Benchmark for Tl5Te3 (I4/mcm)

Lattice constant a: calculated: PBEsol 8.785 Å; r2SCAN 9.04 Å | expt.: 8.92 Å (tetragonal)
Volume: calculated: PBE 33.69 Å³/atom; PBEsol 30.65 Å³/atom; r²SCAN+rVV10 31.72 Å³/atom; PET-OMat-S (machine-learned potential) 33.6 Å³/atom; r2SCAN 32.88 Å³/atom | expt.: 31.37 Å³/atom (diffraction); 31.44 Å³/atom (diffraction)
Band gap: calculated: rev-vdW-DF2 0.00 eV; r2SCAN 0.00 eV; PBE 0.00 eV; HSE06 0.00 eV; PBEsol 0.00 eV; r²SCAN+rVV10 0.00 eV | expt.: 0 eV (body-centered tetragonal, a metal, no gap)